{"compound": "Cs3Sb2Br9", "space_group": "P-3m1, #164", "method": "r²SCAN+rVV10", "volume [Å3/atom]": 37, "measured": "volume 37.80 Å³/atom (diffraction)"}
{"compound": "Ba5AgSi2", "space_group": "I4/mcm, #140", "method": "r²SCAN", "volume [Å3/atom]": 40}
{"compound": "MnRu2Rh9", "space_group": "P-1", "method": "r²SCAN", "volume [Å3/atom]": 14}
{"compound": "CaYAuSe3", "space_group": "Pnma", "method": "r²SCAN", "volume [Å3/atom]": 25}
{"compound": "Ca5SnSe6", "space_group": "C2/m, #12", "method": "r²SCAN+rVV10", "volume [Å3/atom]": 26}
{"compound": "C15H15O2RuS", "space_group": "P-1, #2", "method": "r²SCAN+rVV10", "volume [Å3/atom]": 10}
{"compound": "Rb2CaYbBi2", "space_group": "P-4m2, #115", "method": "r²SCAN+rVV10", "volume [Å3/atom]": 42}
{"compound": "CaOsF6", "space_group": "R-3, #148", "method": "r²SCAN", "volume [Å3/atom]": 15}
{"compound": "Ca2AtBr3", "space_group": "R-3m, #166", "method": "r²SCAN+rVV10", "volume [Å3/atom]": 36}
{"compound": "Zn2Co3O8", "space_group": "P-1, #2", "method": "r²SCAN+U", "volume [Å3/atom]": 10}
{"compound": "PdPt2Bi4", "space_group": "C2/m, #12", "method": "r²SCAN+rVV10", "volume [Å3/atom]": 24}
{"compound": "RbKLiAs", "space_group": "R3m, #160", "method": "r²SCAN+rVV10", "volume [Å3/atom]": 32}
{"compound": "CsPuSeS", "space_group": "R3m", "method": "r²SCAN+rVV10", "volume [Å3/atom]": 32}
{"compound": "Sb(SeO3)F", "space_group": "P21/m", "method": "r²SCAN+rVV10", "volume [Å3/atom]": 16}
{"compound": "UAu2Al", "space_group": "Pnma, #62", "method": "r²SCAN", "volume [Å3/atom]": 21}
{"compound": "Mg2CuGa2", "space_group": "C2/m, #12", "method": "r²SCAN", "volume [Å3/atom]": 18}
{"compound": "Na2CaMg(PO4)2", "space_group": "P21/c, #14", "method": "r²SCAN", "volume [Å3/atom]": 11, "measured": "volume 11.32 Å³/atom (diffraction)"}
{"compound": "La3AuS6", "space_group": "P-1, #2", "method": "r²SCAN+rVV10", "volume [Å3/atom]": 26}
{"compound": "Na3NpO4", "space_group": "Fmmm, #69", "method": "r²SCAN+U", "volume [Å3/atom]": 13, "measured": "volume 13.41 Å³/atom (298 K, diffraction)"}
{"compound": "CaNiCu", "space_group": "Cm, #8", "method": "r²SCAN", "volume [Å3/atom]": 18}
{"compound": "SbClF10", "space_group": "Pbcm", "method": "r²SCAN+rVV10", "volume [Å3/atom]": 14}
{"compound": "MnFe3P4", "space_group": "Pm, #6", "method": "r²SCAN", "volume [Å3/atom]": 12}
{"compound": "YAu4Al2", "space_group": "Pnma, #62", "method": "r²SCAN", "volume [Å3/atom]": 19}
{"compound": "Y3Te2", "space_group": "R-3m, #166", "method": "r²SCAN+rVV10", "volume [Å3/atom]": 31}